rhombohedral barium iron molybdenum oxide Ba3Fe4MoO12 (R3, #146) by r²SCAN+U → max. atomic moment 3.72 μB, saturation magnetisation μ_0M_s 0.00 T, energy of the lowest non-ferromagnetic order relative to the ferromagnetic state -312 meV per magnetic atom
wurtz-stannite Li2CdSiS4 by r²SCAN+rVV10 → D_calc 2.88 g/cm3, decomposition energy (negative if stable) -30 meV atom⁻¹, cohesive energy 3.85 eV atom⁻¹; vs experiment: density = 2.88 g/cm³ (orthorhombic, X-ray density)
trigonal barium gallium tin hydride BaGaSnH (P3m1, #156) by PBE → ΔEf -0.5 eV atom⁻¹
hexagonal intermetallic Na2MgHg3Tl3 (P63/mcm, #193) by r2SCAN → total magnetic moment per atom 0.0 μ_B/atom
Rb2MnBr6 (Fm-3m) by r2SCAN → max. atomic moment 3.18 μB, saturation magnetisation μ_0M_s 0.00 T, energy of the lowest non-ferromagnetic order relative to the ferromagnetic state -4 meV per magnetic atom
orthorhombic RbBBrF3 (Pmn21, #31) by r²SCAN+rVV10 → volume 21 A^3/atom
monoclinic iron metagermanate (Cc, #9) by r²SCAN+U → D_calc 5.98 g/cm3, decomposition energy (negative if stable) 114 meV atom⁻¹
GeO (P4/nmm) by HSE06 → calculated band gap 1.8 eV
rhombohedral BaH3BO4 (R3, #146) by r²SCAN+rVV10 → D_calc 3.87 g/cm3, decomposition energy (negative if stable) 52 meV atom⁻¹, cohesive energy 5.02 eV atom⁻¹
KCuCoO3 (C2/c) by r2SCAN → ΔEf -1.2 eV atom⁻¹
rhombohedral lithium cobalt manganese oxide Li2CoMn3O8 (R-3m, #166) by r²SCAN+U → total magnetic moment per atom 0.4 μ_B/atom
orthorhombic gadolinium iron boride Gd2FeB6 (Pmma, #51) by PBE → volume 11 A^3/atom
tetragonal LiAlSi2O6 (I-4, #82) by r²SCAN+D4 → ΔEf -3.0 eV atom⁻¹; vs experiment: LiAlSi2O6 (spodumene, C2/c): formation enthalpy = -3053.5 kJ/mol (298.15 K)
rhombohedral Nb9B2C8 (R-3m, #166) by r2SCAN → D_calc 7.63 g/cm3, decomposition energy (negative if stable) 16 meV atom⁻¹, cohesive energy 7.56 eV atom⁻¹, electronic density of states at the Fermi level N(EF) 0.37 per eV per atom
monoclinic copper vanadium fluoride CuVF8 (P21, #4) by r²SCAN+U → max. atomic moment 1.16 μB, saturation magnetisation μ_0M_s 0.00 T, energy of the lowest non-ferromagnetic order relative to the ferromagnetic state -113 meV per magnetic atom
hexagonal sodium hydroxide (P63/m, #176) by PBE → shear modulus G 3.6 GPa, Young's modulus 10 GPa
orthorhombic potassium cadmium zinc sulfide K4CdZnS4 (I222, #23) by HSE06 → calculated smallest direct gap 3.53 eV
monoclinic potassium neodymium nickel oxide KNd2NiO5 (P21/c, #14) by r²SCAN+U (remark: 4f moments left out; the magnetic order is undecided) → total magnetic moment per atom 0.1 μ_B/atom
Sr2HoRuO6 (P21/c) by PBE (remark: 4f moments left out) → max. atomic moment 1.48 μB, saturation magnetisation μ_0M_s 0.00 T, energy of the lowest non-ferromagnetic order relative to the ferromagnetic state -60 meV per magnetic atom; vs experiment: ordered moment = 6.66 μB (for Ho, at 10 K, by neutron diffraction)
LiAlSi (F-43m) by r2SCAN → ΔEf -0.3 eV atom⁻¹
trigonal lithium manganese zinc phosphide LiMn2Zn2P3 (P3m1, #156) by r²SCAN+rVV10 → max. atomic moment 3.75 μB, saturation magnetisation μ_0M_s 0.00 T, energy of the lowest non-ferromagnetic order relative to the ferromagnetic state -432.9 meV per magnetic atom
VOCl (Pmmn) by a test of r²SCAN's magnetic order (no splitting calculated) → average altermagnetic splitting ⟨ΔE⟩ from HSE06 0.000 eV
monoclinic palladium selenate (C2/c, #15) by HSE06 → total magnetic moment per atom 0.0 μ_B/atom
hexagonal LiC6Br (P-6, #174) by r²SCAN+rVV10 → D_calc 2.38 g/cm3, cohesive energy 6.56 eV atom⁻¹, electronic density of states at the Fermi level N(EF) 0.004 per eV per atom